First-principles data

TiBrCl2 (P1) by HSE06+D3(BJ) → theoretical band gap 2.33 eV
trigonal FeTaCSe2 (P3m1, trigonal) by rVV10 → density of states within about 0.2 eV of the Fermi level 0.438 states/eV per atom, shear modulus (Hill average) 33.90 GPa, Young's modulus (Hill average) 86.31 GPa, elastic constant C11 192.0 GPa, elastic constant C12 43.43 GPa, elastic constant C13 30.03 GPa
rhombohedral Sb4Se3 (R-3m, rhombohedral), -1% uniaxial strain along [1-100] by HSE06+D3(BJ) → volume 26.3 Å³ per atom
tetragonal CdInGaSnAs4 (I-4, tetragonal) by PET-MAD-S 1.6 (machine-learned potential) → transverse speed of sound in a polycrystal 2.195 km/s, elastic Debye temperature 243.4 K
tetragonal CaCu2P (I-4m2, tetragonal) by DFT-HSE06 → theoretical band gap 0.00 eV
orthorhombic LaAuGa (Imm2, orthorhombic) by DFT-r2SCAN → formation energy -0.91 eV per atom
Heusler NbRu2Al, +1% uniaxial strain along [111] by MS1 → volume 14.6 Å³ per atom; vs expt.: unstrained NbRu2Al (Fm-3m): volume = 14.43 Å³/atom (diffraction)
monoclinic CaZnTeO5 (C2/c, monoclinic) by EV93 → mean electronic relative permittivity 3.571, long-wavelength refractive index (mean over directions) 1.890
tetragonal calcium thioaluminate (CaAl2S4) (I422, tetragonal) by DFT-HSE06 → theoretical band gap 4.66 eV; vs expt.: CaAl2S4 (Fddd): band gap = 4.63 eV (single crystal, 300 K, optical energy gap)
rhombohedral Ti2GaN (R3m, rhombohedral), on the lattice of Ti2AlN by DFT-PBEsol → theoretical band gap 0.00 eV
hexagonal NaZnP (P63/mmc, hexagonal) by QSGW → theoretical band gap 2.51 eV
MgCd3O4 (Pmmm) by DFT-r2SCAN → lattice constant a 3.233 Å, lattice constant b 4.614 Å, lattice constant c 6.560 Å, density 7.219 g/cm³, mean distance to the nearest neighbour 2.252 Å
InBNP (P3m1) by DFT-PBEsol → elastic constant C44 48.87 GPa, Poisson's ratio (Hill average) 0.263, longitudinal speed of sound in a polycrystal 6.788 km/s, transverse speed of sound in a polycrystal 3.848 km/s, elastic Debye temperature 532.3 K
tetragonal Ti2RhAl8 (P4/mmm, tetragonal) by DFT-HSE06 (remark: doubtful: it includes the strain energy of another functional's geometry) → formation energy -0.56 eV per atom
Na2HfSeO6 (R-3) by DFT-PBEsol → lowest optical phonon at the zone centre (negative if imaginary) 78.93 cm⁻¹, mean electronic relative permittivity 4.418, long-wavelength refractive index (mean over directions) 2.102, birefringence (extraordinary less ordinary index) 0.010
tetragonal BeInAlTe4 (I-4, tetragonal) by DFT-r2SCAN → hole mass (harmonic mean over directions) 0.318 m_e, shear modulus (Hill average) 21.29 GPa, Young's modulus (Hill average) 53.31 GPa, elastic constant C11 53.42 GPa, elastic constant C12 23.90 GPa, elastic constant C13 27.96 GPa
TiRuW2N4 (Amm2) by DFT-PBEsol → volume 9.9 Å³ per atom
cubic HfNH (F-43m, cubic) by DFT-r2SCAN → shear modulus (Hill average) 116.3 GPa, Young's modulus (Hill average) 296.8 GPa, elastic constant C11 411.4 GPa, elastic constant C12 126.0 GPa, elastic constant C44 101.4 GPa
rhombohedral Zr3C2 (R-3c, rhombohedral) by r²SCAN+SOC → formation energy -0.77 eV per atom
tetragonal ordered Cs0.5K0.5NaS (P4mm, tetragonal) by DFT-PBEsol → electron effective mass 0.29 electron masses
tetragonal ZrAuAg2 (I-4m2, tetragonal) by DFT-PBEsol → density of states within about 0.2 eV of the Fermi level 0.644 states/eV per atom, mean Fermi velocity 4.255 10⁵ m/s, shear modulus (Hill average) 30.96 GPa, Young's modulus (Hill average) 86.57 GPa, elastic constant C11 186.1 GPa, elastic constant C12 95.72 GPa
orthorhombic Ag3Pt5 (Amm2, orthorhombic) by EAM (force field) → volume 15.3 Å³ per atom
monoclinic Hf2Ti4C3N (C2, monoclinic) by DFT-r2SCAN → volume 13.0 Å³ per atom
tetragonal Cs2CaH2F2 (I4/mmm, tetragonal) by optB88-vdW (remark: without LO-TO splitting) → highest zone-center phonon 953 cm⁻¹
tetragonal AgAuZnGeSe4 (I-4, tetragonal) by DFT-r2SCAN → volume 24.6 Å³ per atom
chalcopyrite zinc silicon phosphide (I-42d, tetragonal) by DFT (LDA) (remark: doubtful: it includes the strain energy of another functional's geometry) → formation energy -0.32 eV per atom; vs expt.: formation enthalpy = -123.9 kJ/mol
tetragonal KAcSn2Se4 (I4/mmm, tetragonal) by DFT-PBEsol → volume 29.2 Å³ per atom
cubic yttrium platinum antimonide (YPtSb) (F-43m, cubic), -1.5% uniaxial strain along [111] by r²SCAN0 → theoretical smallest direct gap 1.510 eV; vs expt.: unstrained YPtSb (F-43m): band gap = 0.16 eV (high-temperature resistivity)
In3As2 (R-3m) by PET-OMAD-S (machine-learned potential) → volume 23.8 Å³ per atom
trigonal TaWS3Te (P3m1, trigonal), +2% uniaxial strain along [1-100] by r²SCAN+D3(BJ) → mean transverse strain -0.356 %
rhombohedral ordered IrBiSe0.25S0.75 (R3, rhombohedral) by DFT-HSE06 → formation energy -0.40 eV per atom
ScInSe2 (P63/mmc), on the lattice of ScInS2 by vdW-DF-cx → density of states within about 0.2 eV of the Fermi level 0.154 states/eV per atom